First-principles data

According to HSE06, Ga<sub>2</sub>InAsSb<sub>2</sub> (#44) (uniaxial strain ε = +1.5% along [001]) has a computed band gap E<sub>g</sub> of 0.24 eV.

At the B3LYP level, BaSi<sub>6</sub>N<sub>8</sub>O (#44) (6 GPa) shows a computed band gap E<sub>g</sub> of 6.13 eV.

According to MGGAC, HgCu<sub>3</sub>O<sub>2</sub> (#3) has a computed band gap E<sub>g</sub> of 0.00 eV.

At the HSE06 level, Pb2SnSTe2 (P3m1) (at 6 GPa) shows a computed band gap E<sub>g</sub> of 0.44 eV.

According to r2SCAN+rVV10+SOC, ordered ZnS<sub>0.25</sub>Se<sub>0.5</sub>Te<sub>0.25</sub> (#121) (uniaxial strain ε = -1% along [001]) has a computed band gap E<sub>g</sub> of 1.77 eV.

According to HSE06, La2CuAl7 (P4mm) has a computed band gap E<sub>g</sub> of 0.00 eV.

At the r²SCAN level, ordered Sc<sub>0.25</sub>Ga<sub>0.25</sub>Al<sub>0.5</sub>N (#156) (1.5 GPa) shows a computed band gap E<sub>g</sub> of 3.26 eV.

In the lab, As2S3 (amorphous, glass) shows a band gap of 2.5 eV. At the HSE06+D3(BJ) level, As<sub>2</sub>S<sub>3</sub> (#62) shows a computed band gap E<sub>g</sub> of 1.82 eV.

According to CAM-B3LYP, Rb4AuI3 (Cmmm) (at 4 GPa) has a computed band gap E<sub>g</sub> of 6.72 eV.

At the HSE06 level, Al4PAs2Sb (P-42m) (on the lattice of Ga4PAs2Sb) shows a computed band gap E<sub>g</sub> of 1.25 eV.

Experiment gives Ca2Sn (PbCl2 type, Pnma) a band gap of 0.9 eV. According to r²SCAN, cubic Ca2Sn (Fm-3m) has a computed band gap E<sub>g</sub> of 0.89 eV.

According to HSE06, LaY<sub>3</sub>Pd<sub>4</sub>O<sub>10</sub> (#6) (biaxial ε<sub>∥</sub> = +2.4%, (001) plane) has a computed band gap E<sub>g</sub> of 2.72 eV.

At the LDA level, AgMgZn4 (P-6) shows a computed band gap E<sub>g</sub> of 0.00 eV.

According to HSE06+D3(BJ), AsPTe<sub>3</sub> (#8) has a computed band gap E<sub>g</sub> of 0.43 eV.

At the LDA level, BaSrBiSbO<sub>6</sub> (#146) shows a computed band gap E<sub>g</sub> of 2.09 eV.

As measured, Mg0.25Zn0.75O (alloy, wurtzite, P63mc) has a band gap of 3.8 eV (film, 300 K, optical absorption). According to PBEsol, ordered Mg<sub>0.25</sub>Zn<sub>0.75</sub>O (#65) (remark: doubtful: two programs disagree under PBEsol) has a computed band gap E<sub>g</sub> of 1.25 eV.

According to r2SCAN+D3(BJ)-ATM, high-temperature tetragonal NbPO<sub>5</sub> (biaxial ε<sub>∥</sub> = -0.8%, (100) plane) has a computed band gap E<sub>g</sub> of 3.76 eV.

According to GLLB-SC, Pb<sub>2</sub>CdI<sub>6</sub> (#162) (biaxial ε<sub>∥</sub> = -0.75%, (0001) plane) has a computed band gap E<sub>g</sub> of 3.52 eV.

According to HSE06, InGaAsSb (Pmm2) (-1.5% uniaxial strain along [100]) has a computed band gap E<sub>g</sub> of 0.23 eV.

At the HISS level, LaYPd<sub>2</sub> (#38) shows a computed band gap E<sub>g</sub> of 0.00 eV.

At the GAM level, ordered Ga<sub>0.5</sub>Al<sub>0.5</sub>As<sub>0.5</sub>Sb<sub>0.5</sub> (#25) (1.5 GPa) shows a computed band gap E<sub>g</sub> of 0.28 eV.

At the rVV10 level, ordered Si<sub>0.25</sub>Ge<sub>0.75</sub>S (#8) shows a computed band gap E<sub>g</sub> of 0.00 eV.

According to HSE06, Ti<sub>2</sub>Mo<sub>2</sub>Pt (#139) has a computed band gap E<sub>g</sub> of 0.00 eV.

At the PBEsol level, CsLi<sub>2</sub>TeBr (#107) shows a computed band gap E<sub>g</sub> of 2.52 eV.